HSEsol gives InGa3N4 (space group Pmm2) (at 4 GPa) a calculated band gap of 2.10 eV. In experiments on InGa3N4 (alloy, P63mc), the band gap is 2.55 eV (film, 105 nm, 295 K, optical transmission).

HSE predicts that ScAl4Sb2P3 (space group P1) has a calculated band gap of 1.84 eV.

r²SCAN gives Y2RuCoZn (space group Imm2) a calculated band gap of 0.00 eV.

GGA-PBEsol predicts that Ca4NPTe (space group Cmcm) (on the lattice of Ca4NAsTe) has a calculated band gap of 0.67 eV.

HSEsol predicts that TiPt4Al3 (space group P4/mmm) (on the lattice of TiRh4Al3) has a calculated band gap of 0.00 eV.

GGA-PBEsol predicts that LaInF6 (space group Fm-3m) (-1% biaxial strain in the (001) plane) has a calculated band gap of 6.15 eV.

HSEsol gives AlB2-type TiB2 (-1.2% biaxial strain in the (10-10) plane) a calculated band gap of 0.00 eV. Measurements on unstrained TiB2 (P6/mmm) find a band gap of 0 eV (a metal, no gap).

GLLB-SC gives BaS3 (space group Aea2) (+2.4% uniaxial strain along [010]) a calculated band gap of 2.42 eV. Experiment gives BaS3 (P-421m) an optical gap of 2.6 eV (give or take 0.1, at room temperature, from a Tauc plot of transmittance, on a polycrystalline film).